Simulation summary

Experimentally, BaTiO3 (P4mm) has a volume of 12.85 Å³/atom (diffraction). tetragonal barium titanate (P4mm) was studied in rigid-ion Morse (force field) (remark: doubtful), where its volume equals 12.8 Å³/atom.